Calculated properties

Calculations on Al1 Bi1 Ga1 P1 (Cc) with r²SCAN yield a volume of 25 Å³ per atom.
With r²SCAN, we obtain for In3GaN2SbAs (Cm) a volume of 21 Å³ per atom.
Calculations on Mg1 S1 (R3m) with r²SCAN yield a volume of 23 Å³ per atom. When Mg1 S1 (Fm-3m) is measured, the volume is 17.61 Å³/atom (diffraction).
With DFT-LDA, we obtain for Ge4 Hf1 Mo1 (C2/m) a volume of 16 Å³ per atom.
With HSE, we obtain for PtPbBiO6 (P312) (+1.2% biaxial strain in the (0001) plane) a volume of 14 Å³ per atom.
With rVV10, we obtain for CO2 (Pnma) (at 1 GPa) a volume of 13 Å³ per atom. When CO2 (Pa-3) at ambient pressure is measured, the volume is 14.82 Å³/atom (150 K, diffraction).
Calculations on Ga1 Mn1 V1 (I4mm) with SCAN+rVV10 yield a volume of 12 Å³ per atom.
Calculations on K1 N2 P1 (Fd-3m) with r²SCAN yield a volume of 13 Å³ per atom.
With HSE, we obtain for H6 Mn1 Pt1 (R-3) a volume of 9 Å³ per atom.
Calculations on Ge5 Sn3 (Cm) ((001) biaxial strain, ε = +2%) with GGA-PBEsol yield a volume of 28 Å³ per atom.
With GGA-PBEsol, we obtain for Ba2PtAu (Amm2) a volume of 30 Å³ per atom.
Calculations on F6 Fe1 Fr1 (R-3m) with r2SCAN+rVV10 yield a volume of 17 Å³ per atom.
Calculations on O1 P1 Y1 Zn1 (R-3m) with rMS-RPBEl yield a volume of 17 Å³ per atom.
With r²SCAN, we obtain for LaIrH6 (R-3m) (+1.2% biaxial strain in the (11-20) plane) a volume of 10 Å³ per atom.
Calculations on C3 N1 Ti4 (P4/mmm) with r²SCAN yield a volume of 10 Å³ per atom.
Calculations on Ba2 Ge5 Pd2 Si1 (Amm2) with vdW-DF2 yield a volume of 25 Å³ per atom.